Crystal & Symmetry & Functional & V(300 K) from an ML potential including phonons [Å³ per atom] & expt. \\
\hline
Ti3CAs & Cmcm & a learned potential, at 300 K with vibrations, on a structure that the potential relaxed and DFT didn't & 13.70 & - \\
ordered YTe$_{0.5}$S$_{0.5}$ & R3m, no. 160 & a learned potential, at 300 K with vibrations, on a structure that the potential relaxed and DFT didn't & 24.45 & - \\
intermetallic TaPt$_{3}$ & Pmmn, no. 59 & a learned potential, at 300 K with vibrations, on a structure that the potential relaxed and DFT didn't & 15.39 & volume = 15.39 Å³/atom (diffraction) \\
intermetallic TiRh$_{2}$Cu & P4/mmm, no. 123 & a learned potential, at 300 K with vibrations, on a structure that the potential relaxed and DFT didn't & 13.50 & - \\